Computed values

RPBE run on AlCd4O8V (#10) finished: E_f = -1.5 eV atom⁻¹
CHGNet 0.3.0 (machine-learned potential) run on CoNa2NiO4 (#164), under biaxial strain of +0.8% in the (0001) plane finished: energy difference ΔE with respect to the unstrained lattice = 0.744 meV/atom, mean in-plane stress (negative in compression) = 1.494 GPa
non-SCC DFTB (tight binding) run on O2Si (#141) finished: E − E(P41212) = 311.1 meV/atom
DFT-r2SCAN run on ordered Hf0.25Ti0.75O2 (#13), 50% unlike-species pairs, P2/c ordering (remark: doubtful: it includes the strain energy of another functional's geometry) finished: total-energy difference E − E(ordered C222) = 1.359 meV/atom
PBE+U run on O4SiTi (#82) finished: softest optical mode frequency at q = 0 (negative if unstable) = 83.39 cm⁻¹
DFT-PBE run on TaSiC2 (P63mc) finished: electronic DOS in a window of about ±0.2 eV centered on the Fermi energy = 0.350 states/eV per atom
DFT-PBEsol run on AlGaInP3 (#8) finished: aggregate compressional wave velocity VP = 5.929 km s⁻¹, S-wave velocity of the polycrystalline material = 3.318 km s⁻¹, ΘD (elastic) = 393.4 K
PET-OMat-S (machine-learned potential) run on CoFe (#74), initial symmetry C2/m finished: atomic volume = 11 Å³/atom; vs lab value: CoFe (Pm-3m): volume = 11.66 Å³/atom (diffraction)